DFT results

Formula  Symmetry  System  experimental value  Functional  Remark  Result
rock-salt PbTe  Fm-3m  (0 0 1)-oriented surface, thickness t = 12.9 Å  PbTe (Fm-3m): electron affinity = 4.6 eV (photoemission)  PW91  doubtful: the k-points may have missed a band edge, or a crossing of bands  electron affinity 3.28 eV
ordered AlSe0.5S0.5  Pmn21  -  -  DFT-LDA  doubtful: it includes the strain energy of another functional's geometry  formation energy -0.74 eV per atom
C1 Si2  Fd-3m  (0 0 1)-oriented surface, thickness t = 8.1 Å  -  r2SCAN meta-GGA  -  surface energy 0.66 J/m²
Al1 As3 Ga1 In1  -  (11-20) film, ~8 Å thick, indexed on the ordered crystal's axes, outermost As replaced by Sb  -  DFT-LDA  -  electron affinity 4.24 eV